Computed values

DFT-PBEsol gives HfSiCSn in P3m1 a calculated electronic band gap of 0.00 eV.
PET-OMAD-S (machine-learned potential) gives ordered Cd₀.₅Hg₀.₅Te in P3m1 an E_f of -0.25 eV atom⁻¹.
DFT-PBE predicts that Cd₆S₅Se in P3m1 has an electron band mass of 0.11 m_e.
DFT-r2SCAN predicts that BaCaHf2O6 in P4/mmm has a V/N of 13.9 Å3/atom.
DFT (LDA) predicts that AgInPBr in P2/m (remark: doubtful: it includes the strain energy of another functional's geometry) has an E_f of -0.26 eV atom⁻¹.
PET-MAD-S 1.6 (machine-learned potential) predicts that Ba₂YInSe₅ in Cmc2₁ has a V/N of 30.4 Å3/atom. In experiments on it, the volume is 29.37 Å³/atom (153 K, diffraction).
DFT-PBE predicts that FeCo2NiB4 in Pm (-4.5% biaxial strain in the (100) plane, other dimensions held) (remark: doubtful) has a strain energy per atom of 73.78 meV/atom.
EAM (force field) predicts that AgPt₃Au₂ in C2 (-0.8% isotropic strain within the (001) plane) has a V/N of 15.5 Å3/atom.
DFT (LDA) predicts that PbSnBi₂ in R3m (pressure: 6 GPa) (remark: doubtful) has a c-axis length of 23.89 Å.
DFT-PBE predicts that BC₂As in Pmm2 (remark: doubtful: it includes the strain energy of another functional's geometry) has an E_f of 0.62 eV atom⁻¹.
DFT-PBEsol predicts that ordered GaP₀.₇₅As₀.₂₅ in Amm2 (+2.25% [100] uniaxial strain, lateral dimensions fixed) has a mean NN distance of 2.376 Å, a distance from phosphorus to the closest atom in its first coordination shell of 2.359 Å and a maximum distance from P to its first-shell neighbors of 2.404 Å.
DFT-PBE gives TiRu₃O₈ in Immm (-0.8% isotropic strain within the (001) plane) a V/N of 10.6 Å3/atom.
PBE+D3(BJ) gives CuC₅N₃H₄S in P2₁ an electron band mass of 6.08 m_e.
DFT (LDA) predicts that a freestanding sheet of ZrSnS₄ (uniaxially strained in-plane by +2.4%, normal to a shortest lattice vector) (remark: doubtful: the gap is so narrow that the bands may be crossed or inverted) has a calculated electronic band gap of 0.14 eV.
DFT-r2SCAN gives hexagonal diamond elemental silicon a VRH shear modulus G of 67.32 GPa, a modulus of elasticity (Hill average) of 164.0 GPa, a c11 of 197.9 GPa, a c12 of 54.15 GPa and a c13 of 35.58 GPa. Experiment gives Si (diamond cubic, Fd-3m) a shear modulus of 63.7 GPa (300 K, square root of c44(c11-c12)/2 from single-crystal constants). Experiment gives Si (phase not stated) a Young's modulus of 164 GPa (polycrystal, indentation modulus, as-grown fluidized-bed granules, nanoindentation).
DFT-PBE predicts that Y₂RhZn in P4/mmm (-1.5% isotropic strain within the (001) plane) has a V/N of 21.3 Å3/atom.
PBE0 gives rhombohedral dibismuth triselenide in R3̄m (+3% isotropic strain within the (0001) plane) a calculated lowest direct band-gap energy E_dir of 0.904 eV. Measurements on Bi2Se3 (R-3m) find an optical gap of 0.3 eV (infrared transmission and reflection on cleaved flakes).
DFT-PBEsol gives Cd₇S₅Se₂ in R3m ([11̄00] axis strained uniaxially by -1%) a mh* (harmonic average over directions) of 0.276 m_e, a strain energy per atom of 0.458 meV/atom and a longitudinal stress in uniaxial tension (+) or compression (−) of -0.474 GPa.
DFT-PBE gives a sheet of MoTe2 an average in-plane Young's modulus Y2D of 77.00 N/m.
SevenNet-l3i5 (machine-learned potential) gives AuGaSTe in Fmmm (pressure: 1 GPa) a V/N of 21.9 Å3/atom.
AM05 predicts that hexagonal NiSe in P63/mmc (+2% biaxial strain in the (0001) plane) has a DOS near EF (about ±0.2 eV) of 0.690 states/eV per atom.
revPBE predicts that ordered Mg₀.₅Zn₀.₅F₂ in Cmmm (-1.5% isotropic strain within the (001) plane) has a strain energy per atom of 2.413 meV/atom and a mean in-plane stress (negative in compression) of -2.183 GPa.
DFT-r2SCAN predicts that YScIn₂N₄ in R3̄m ([112̄0] axis strained uniaxially by -3%) has a unit-cell parameter a of 3.338 Å, a c-axis length of 31.99 Å, a density of 6.909 g/cm³, a mean NN distance of 2.292 Å, a distance from indium to the closest atom in its first coordination shell of 2.307 Å and a maximum distance from In to its first-shell neighbors of 2.400 Å.
SevenNet-0 (machine-learned potential) gives V2CO in P-6m2 (remark: without LO-TO splitting) an ω_max(Γ) of 638 1/cm.